Computed values

We ran DFT-r2SCAN on Hf2Ni2Sn in Ama2 and found that its net magnetic moment is 0.00 μB/atom.
When HgSrSiS4 in I-4 is calculated with DFT-HSE06, the theoretical least direct gap is 3.05 eV.
We ran r2SCAN+D4 on PBrCl2 in P-1 and found that its formation energy is -0.70 eV/atom.
We ran DFT-HSE06 on MoErO4 in P4/nmm (remark: 4f levels left out) and found that its theoretical band gap is 2.77 eV.
When TiCsI3 in P6_3/mmc is calculated with r2SCAN+rVV10, the volume is 38.8 Å³/atom.
We ran r2SCAN+rVV10 on BaSi2O2N2 in Cmc2_1 and found that its volume is 13.1 Å³/atom. Experiment gives BaSi2O2N2 (Pbcn) a volume of 13.27 Å³/atom (diffraction).
When BaSi7P10 in P1 is calculated with DFT-r2SCAN, the shear modulus is 41.3 GPa and the Young's modulus is 101 GPa.
When NO6Cl in C2/c is calculated with r2SCAN+D4, the volume is 12.9 Å³/atom.
When Be4Rh5Ge in P4/nmm is calculated with DFT-r2SCAN, the net magnetic moment is 0.00 μB/atom.
We ran DFT-r2SCAN on Cs2AgCuTe4 in I-4m2 and found that its formation energy is -0.58 eV/atom.
We ran DFT-r2SCAN on AlFe8Y3 in R3m and found that its largest atomic moment is 2.79 μB, its magnetisation is 1.00 T, its size of the spin polarisation at Fermi level is 2 % and its lead of parallel spins over the best other order is 32 meV per magnetic atom.
When AlCuZr in Imma is calculated with DFT-r2SCAN, the volume is 16.2 Å³/atom.
When ZnAgAsS4 in I-4 is calculated with DFT-r2SCAN, the formation energy is -0.33 eV/atom.
When TaC in P6_3/mmc is calculated with DFT-PBEsol, the net magnetic moment is 0.00 μB/atom.
When PbBeO2 in Pca21 is calculated with r2SCAN+rVV10, the density is 6.96 g/cm³ and the cohesive energy is 5.21 eV/atom.
When CdFe(CO3)2 in P-1 is calculated with r2SCAN+U, the volume is 10.6 Å³/atom.
When Sr3Co3O8 in P-3 is calculated with DFT-r2SCAN, the volume is 13.3 Å³/atom.
When LaAu2 in Imma is calculated with DFT-PBE, the volume is 24.5 Å³/atom.
We ran DD-r2SCANH with spin-orbit coupling on AlKICl3 in Pna2_1 and found that its excess of the least direct gap over the band gap by DD-r2SCANH is 0.01 eV.
We ran DFT-r2SCAN on Pt4ScCe in F-43m and found that its density is 14.50 g/cm³, its energy above competing phases is 116 meV/atom, its cohesive energy is 6.18 eV/atom and its states at Fermi level is 0.57 per eV per atom.
We ran DFT-r2SCAN on CsPbO4C in P1 and found that its density is 5.59 g/cm³, its energy above competing phases is 57 meV/atom and its cohesive energy is 4.71 eV/atom.
We ran DFT-r2SCAN on Ni3Zr in R-3m (nonmagnetic calculation) and found that its volume is 12.8 Å³/atom. When Ni3Zr (P63/mmc) is measured, the volume is 13.13 Å³/atom (diffraction).
When MnSbF8 in P2_1 is calculated with r2SCAN+U+rVV10, the volume is 12.3 Å³/atom.
We ran DFT-r2SCAN on SnCuPd2 in Pmmn and found that its volume is 15.3 Å³/atom.